DFT results

[r2SCAN] ordered K0.5Na0.5GeAs in P3m1, #156, (11-20)-oriented surface, 5.7 Å slab: computed band gap = 0.96 eV
[r2SCAN] Mg4Pt2GaGe in P-6m2, #187, (11-20)-oriented surface, 8.7 Å slab: vacuum work function = 4.21 eV
[PBEsol+DMFT] RbMgRhCl6 in P312, (11-20) surface, 6.2 Å film: highest long-lived on-site d-electron moment in the paramagnetic (PM) phase = 0.032 μB, maximum equal-time d-shell moment = 1.089 μB
[PBEsol] BaCuBi in P-6m2, #187: volume per atom = 29.7 A^3/atom [measured: BaCuBi (P63/mmc): volume = 30.43 Å³/atom (diffraction)]
[MACE-MPA-0 (machine-learned potential)] Zr2CoPt in Pmc2_1, #26: compression modulus = 144 GPa
[optB86b-vdW] MgMnGe in P4/nmm: average DOS within approximately ±0.2 eV of the Fermi level = 0.562 states/eV per atom, spin polarization near EF = -12.22 %, max. atomic spin moment ms = 1.986 μB [measured: ordered moment = 3.3 μB (powder, for Mn, 2 K, neutron diffraction)]
[LDA] MnCoPd2Ni8 in P-1, #2: magnetic moment = 0.87 μ_B/atom
[r2SCAN] Ti4SnBiN2 in P-6m2, #187, (11-20)-oriented surface, 6.4 Å slab: vacuum work function = 3.80 eV
[PBEsol] Y2Rh3Si in P6_3/mmc, #194, neutral Va_Rh, calculated in a cell of 36 atoms: average DOS within approximately ±0.4 eV of the Fermi level = 0.536 states/eV per atom
[TM] La2C2O in C2/c: average DOS within approximately ±0.2 eV of the Fermi level = 0.376 states/eV per atom
[r2SCAN] TaRuCoZn in F-43m, #216: average DOS within approximately ±0.2 eV of the Fermi level = 0.129 states/eV per atom
[HSE06] chalcostibite CuSbS2, As_Cu, substituted fraction x = 1/8 (remark: doubtful: it includes the strain energy of another functional's geometry): substitution energy = 2.91 eV
[r2SCAN] Zr4Ti2NbN7 in R-3m, #166, C_N (site 3 of 4), doped with 3.57% carbon: length of lattice vector a = 3.158 Å, cell length c = 54.31 Å, average distance from the dopant site to its 6 nearest neighbors = 2.203 Å, change in cell volume per atom = 0.296 %
[r2SCAN+rVV10] Sc2BiO in P4/nmm, (100) surface, 10.5 Å film: vacuum work function = 3.29 eV
[MS1] Hf3TaNi2 in Fmm2: average DOS within approximately ±0.4 eV of the Fermi level = 0.984 states/eV per atom
[HSE06] CsRbAg2S6 in C2: computed band gap = 2.45 eV
[LDA] Ag2Te2S in C2/m, #12, (010)-oriented surface, 8.5 Å slab (remark: doubtful: it includes the strain energy of another functional's geometry): surface energy σ = 0.46 J m⁻²
[WC] PtCu in I4_1/amd, #141, (001)-oriented surface, 20.9 Å slab: average DOS within approximately ±0.2 eV of the Fermi level = 1.025 states/eV per atom
[optB86b-vdW] BaMg2S3 in Immm, #71: average electron effective mass = 0.45 m_e
[LDA] KBaBi, (11-20) film, about 12 Å thick: vacuum work function = 2.10 eV
[OFR2] CaMg4NbO6 in C2/m, #12: average DOS within approximately ±0.4 eV of the Fermi level = 0.420 states/eV per atom
[HSE12s] B1 InSe: computed band gap = 0.00 eV [measured: InSe (rhombohedral, R3m): band gap = 1.32 eV (indirect)]
[BLYP] MgAg2SnTe4 in I-4, Cd substituting for Ag (site 2 of 2), 1 in 8 (remark: doubtful: it includes the strain energy of another functional's geometry): substitution energy = -0.58 eV
[r2SCAN] Ru2CoPtAl4 in Cmmm, #65, neutral Va_Ru, calculated in a cell of 32 atoms: average DOS within approximately ±0.4 eV of the Fermi level = 0.352 states/eV per atom, spin polarization near EF = 0.67 %, M_tot per cell = 2.702 μB, max. atomic spin moment ms = 1.095 μB